First-principles data

With DFT-PBEsol, we obtain for cubic Mn2CoO4 (Fd-3m, no. 227) (remark: not the ground state) a mean atomic volume of 9 Å³ per atom. Calculations on tetragonal Zr2CN (P4/mmm, no. 123) with DFT-PBE yield a D_calc of 6.874 g/cm3 and an average nearest-neighbor distance of 2.326 Å. Calculations on monoclinic W3Nb3C2N4 (Cm, no. 8) ((001) biaxial strain, ε = +2.25%) with DFT (r2SCAN) yield a lattice parameter a of 12.56 Å, a cell length b of 3.003 Å, a length of lattice vector c of 7.486 Å, a D_calc of 11.68 g/cm3, an average nearest-neighbor distance of 2.173 Å and a shortest N–X distance (X in the first shell) of 2.167 Å. Calculations on Sc2AlGaN4 (Pmmm) with WC yield a harmonic average of the effective mass of holes over crystal directions of 0.290 m_e. With r2SCAN+D3(BJ), we obtain for monoclinic AuP2SbSe6 (C2, no. 5) a ⟨dNN⟩ (Au site, 6-fold coordination) of 2.922 Å. Calculations on TiPtS2Se2 (P-3m1) (+1% biaxial strain in the (0001) plane) with rev-vdW-DF2 yield a total energy per atom referenced to zero strain of 1.760 meV per atom and a mean in-plane stress (negative in compression) of 1.423 GPa. Calculations on Ti2Mo3Ni (Cm) with DFT-PBE yield a DOS within ~0.2 eV of EF of 1.156 states/eV per atom. With GFN1-xTB (tight binding), we obtain for tetragonal ordered PbS0.25Se0.75 (P4/mmm, no. 123) (uniaxial strain ε = -1.5% along [001]) a mean atomic volume of 25 Å³ per atom. Calculations on trigonal ordered Si0.5Ge0.5 (P-3m1, no. 164) ((0001) biaxial strain, ε = -1.2%) with Tersoff (force field) yield a mean atomic volume of 21 Å³ per atom. Calculations on trigonal Mo2TiN3 (P-3m1, no. 164) with DFT-PBE yield a formation energy per atom of -0.8 eV/atom. Calculations on rhombohedral ScBiO3 (R3c, no. 161) (at 5 GPa) with AM05 yield a calculated energy band gap of 3.1 eV. With DFT (LDA), we obtain for cubic Pd7Li (Fm-3m, no. 225) a bulk modulus K of 198 GPa. Calculations on cubic HfCs2I6 (Fm-3m, no. 225) ((110) biaxial strain, ε = +1%) with RPBE yield a mean atomic volume of 57 Å³ per atom. As measured, unstrained HfCs2I6 (Fm-3m) has a volume of 43.46 Å³/atom (diffraction). With DFT-PBE, we obtain for CdZnSn2Sb4 (I-4) (-2% uniaxial strain along [100]) a total energy per atom referenced to zero strain of 1.465 meV per atom and a uniaxial stress (+ tensile, − compressive) of -0.664 GPa. With DFT-PBE, we obtain for InGaN2 (R-3m) a lowest zone-center optical phonon frequency (negative if imaginary) of 117.7 1/cm. With DFT-PBE, we obtain for hexagonal RuHfC (P-62m, no. 189) a D_calc of 12.87 g/cm3, an average nearest-neighbor distance of 2.371 Å, a lattice parameter a of 6.305 Å, a length of lattice vector c of 3.279 Å and a ⟨dNN⟩ (Hf site, 11-fold coordination) of 2.665 Å. With DFT-PBEsol, we obtain for an atomically thin sheet of PtSnSe2S2 (both in-plane lattice constants changed by +1.5%) (remark: without LO-TO splitting) a maximum zone-center phonon frequency (no LO-TO splitting) of 322 1/cm. Calculations on orthorhombic Mn2InCsF10 (Pmma, no. 51) with PBE+U yield a lattice parameter a of 7.808 Å, a cell length b of 7.501 Å and a length of lattice vector c of 6.994 Å. Calculations on hexagonal VBaSe3 (P63/mmc, no. 194) (NSP calculation) with DFT (LDA) yield a DOS within ~0.2 eV of EF of 1.100 states/eV per atom. With PBE0@PBE, we obtain for trigonal AlGaInP3 (P3m1, no. 156) (P3m1 chemical order, 0% hetero-pairs) a calculated energy band gap of 2.6 eV. With PBE0, we obtain for rhombohedral ordered AlAs0.5Sb0.5 (R3m, no. 160) (uniaxial strain ε = +3% along [11-20]) a calculated minimum direct band gap of 1.508 eV. Calculations on delafossite RhCuO2 (R-3m, no. 166) (+1.6% strain along [1-100], no Poisson relaxation) with DFT (r2SCAN) yield a total energy per atom referenced to zero strain of 1.915 meV per atom and a uniaxial stress (+ tensile, − compressive) of 3.714 GPa. Calculations on tetragonal MnCoLuSi2 (I-4m2, no. 119) with SevenNet-0 (machine-learned potential) yield a mean atomic volume of 15 Å³ per atom. With DFT (r2SCAN), we obtain for monoclinic Sc2O3 (C2/m, no. 12) a calculated energy band gap of 4.4 eV. Measurements on Sc2O3 (Ia-3) find a band gap of 5.7 eV.